Computed values

Crystal	Symmetry	Case	Functional	Remark	Result	experiment
GaO	Pbca, no. 61	(001)-oriented surface	band alignment in G0W0 (on r2SCAN's bands)	about 0.5 eV more on a face of like energy	G0W0 ionization potential 7.15 eV; one-shot GW electron affinity at the most stable facet 3.54 eV	-
LiMgTeBr	Pca21	-	r2SCAN+rVV10	-	K$_0$ 24 GPa	-
Sr$_7$Cu$_{16}$CdO$_{24}$	P2/m, no. 10	-	r2SCAN+U	-	mass density 5.65 g/cc; energy above the convex hull of competing phases 27 meV/atom	-
La2Cu2Te3Se	P21	-	r2SCAN+rVV10	-	formation energy from the elements -1.28 eV/atom	-
NiFeTi2O6	P1	-	r2SCAN+U	-	K$_0$ 193 GPa	-
SrTi$_4$Zn	P$\bar{3}$m1, no. 164	spin-unpolarized	r2SCAN+rVV10	-	mass density 4.10 g/cc; E$_{coh}$ 3.91 eV/atom; Fermi-level density of states 0.835 per eV per atom	-
Sr$_2$AuAl$_7$	P$\bar{4}$m2, no. 115	-	DFT (r2SCAN)	-	shear modulus of elasticity 36 GPa; E-modulus 91 GPa	-
NaPbNi$_2$Te$_2$	P6$_3$/mmc, no. 194	-	DFT (r2SCAN)	-	cell volume per atom 22.4 Å³ per atom	-
YCu$_3$O$_6$	I4$_1$/a, no. 88	-	r2SCAN+U	-	K$_0$ 120 GPa	-
Nd$_3$AcCu$_4$O$_{12}$	Im$\bar{3}$, no. 204	-	DFT (r2SCAN)	-	cell volume per atom 11.4 Å³ per atom	-
Sr$_3$GeO$_5$	P4/ncc, no. 130	-	r2SCAN+rVV10	-	calculated lowest direct bandgap 3.64 eV	-
ZrRuBeSi	F-43m	-	DFT (PBEsol)	-	magnetization M 0.00 Bohr magnetons per atom	-
NaCa$_2$Nd$_5$Al$_4$O$_{16}$	Pmm2, no. 25	-	DFT (r2SCAN)	-	formation energy from the elements -3.40 eV/atom	-
Cs2MgSi4Te8	I-42m	-	DFT (r2SCAN)	-	magnetization M 0.00 Bohr magnetons per atom	-
AsS$_7$	P1, no. 1	-	r2SCAN+rVV10	-	mass density 2.34 g/cc; energy above the convex hull of competing phases 34 meV/atom; E$_{coh}$ 3.09 eV/atom	-
Sc$_6$Nb$_2$C$_7$	Fm$\bar{3}$m, no. 225	-	DFT (r2SCAN)	-	cell volume per atom 12.9 Å³ per atom	-
ordered Mg$_{0.25}$Cd$_{0.5}$Zn$_{0.25}$GeN$_2$	Pc, no. 7	(010)-oriented surface	HSE06, as a correction to r2SCAN+rVV10	-	HSE06 ionization potential 6.34 eV; EA (HSE06) 3.25 eV	-
TiGe$_2$O$_6$	C2/c, no. 15	(100)-oriented surface	DFT (PBEsol)	-	surface energy 0.58 J/m²	-
NbPS	Immm, no. 71	compare: mixture	DFT (PBEsol)	-	V$_0$ (PBEsol) 15.77 Å³ per atom; E$_f$ (PBEsol) -0.949 eV/atom	volume = 16.08 Å³/atom (diffraction)
Ti2O3	Immm	(130) surface, on: cation, u: Ti 3	r2SCAN+U with 3 eV on Ti	-	energy of adsorption of CO at a metal or metalloid ion site -0.68 eV	-
V$_4$Sb$_7$Se$_{17}$	P1, no. 1	-	r2SCAN+D4	-	mass density 5.51 g/cc; Fermi-level density of states 0.058 per eV per atom	-
MoSi$_2$O$_7$	Pnnm, no. 58	-	r2SCAN+U	-	mass density 2.80 g/cc	-
L10 PdAu	-	(101)-oriented surface	DFT (r2SCAN)	-	work function φ 5.32 eV	-
Ca7La4Ge6	C2/m	-	DFT (r2SCAN)	-	K$_0$ 45 GPa	-
Cu$_2$MgSiSe$_4$	I$\bar{4}$2m, no. 121	-	DFT (PBEsol)	-	formation energy from the elements -0.52 eV/atom	-
Ba2Zr9C6Bi4	R-3	-	DFT (r2SCAN)	-	cell volume per atom 21.4 Å³ per atom	-
La$_2$AcNi$_6$B$_6$C$_3$	Fmmm, no. 69	-	DFT (r2SCAN)	-	formation energy from the elements -0.43 eV/atom	-
CaYAlTiO$_6$	P$\bar{1}$, no. 2	-	hybrid DFT (HSE06)	-	calculated lowest direct bandgap 4.97 eV; calculated E$_g$^SOC 4.96 eV	-
KVTeO$_5$	P2$_1$/c, no. 14	-	hybrid DFT (HSE06)	-	calculated lowest direct bandgap 4.47 eV	-
ScTiSi	P$\bar{6}$2m, no. 189	-	DFT (r2SCAN)	-	cell volume per atom 18.0 Å³ per atom	-
AlW$_3$N$_6$	P6$_3$/mcm, no. 193	(11$\bar{2}$4)-oriented surface	DFT (r2SCAN)	-	surface energy 1.13 J/m²	-
YTe3	Cmcm	(010) surface	r2SCAN+D4	-	work function φ 4.95 eV	-